[r2SCAN meta-GGA] YSc₂InN [P4/mmm, #123], +1.5% axial strain along [110] at fixed cross-section (remark: without LO-TO splitting): highest zone-center phonon = 469 cm⁻¹
[MACE-MPA-0 (machine-learned potential)] TaPd₆Zn [P4/mmm, #123] (remark: without LO-TO splitting): highest zone-center phonon = 206 cm⁻¹
[r2SCAN meta-GGA] KBa₂InBr₆ [R3, #146] (remark: without LO-TO splitting): highest zone-center phonon = 130 cm⁻¹
[WC] Ba2TeCl2 [P-3m1] (remark: without LO-TO splitting): highest zone-center phonon = 162 cm⁻¹
[r2SCAN meta-GGA] SrMn₂C₂ [I4/mmm, #139] (remark: without LO-TO splitting): highest zone-center phonon = 539 cm⁻¹
[DFT (PBEsol)] delafossite copper(I) aluminate [R3̄m, #166], uniaxial strain ε = +1% along [0001] (remark: without LO-TO splitting): highest zone-center phonon = 737 cm⁻¹; vs experimental value: unstrained CuAlO2 (delafossite, R-3m): highest zone-centre phonon 767 cm⁻¹ (powder, Raman spectroscopy)
[DFT (PBEsol)] Cu2SnGeTe4 [I-42m] (remark: without LO-TO splitting): highest zone-center phonon = 184 cm⁻¹
[r2SCAN meta-GGA] AgInGeSe4 [I-4], +1.5% uniaxial strain along [001] (remark: without LO-TO splitting): highest zone-center phonon = 272 cm⁻¹
[HISS] Ta₂VMo₂ [R3̄m, #166] (remark: without LO-TO splitting): highest zone-center phonon = 239 cm⁻¹
[DFT (PBEsol)] CuGa₃P₂Se₂ [P4̄m2, #115] (remark: without LO-TO splitting): highest zone-center phonon = 364 cm⁻¹
[MACE-MPA-0+D3(BJ) (machine-learned potential)] TeAsI [P6₃mc, #186] (remark: without LO-TO splitting): highest zone-center phonon = 248 cm⁻¹
[DFT (PBEsol)] BaZnSi₃ [I4̄m2, #119] (remark: without LO-TO splitting): highest zone-center phonon = 363 cm⁻¹
[DFT (PBEsol)] RhAg₅ [P4/mmm, #123] (remark: without LO-TO splitting): highest zone-center phonon = 201 cm⁻¹
[HSE06 hybrid DFT] AlNb₂Mo₃ [Cmmm, #65] (remark: without LO-TO splitting): highest zone-center phonon = 354 cm⁻¹
[DFT (PBEsol)] Ti₄Cu [I4/mmm, #139] (remark: without LO-TO splitting): highest zone-center phonon = 258 cm⁻¹
[HISS] CaMgAu₂Sn [I4̄m2, #119] (remark: without LO-TO splitting): highest zone-center phonon = 237 cm⁻¹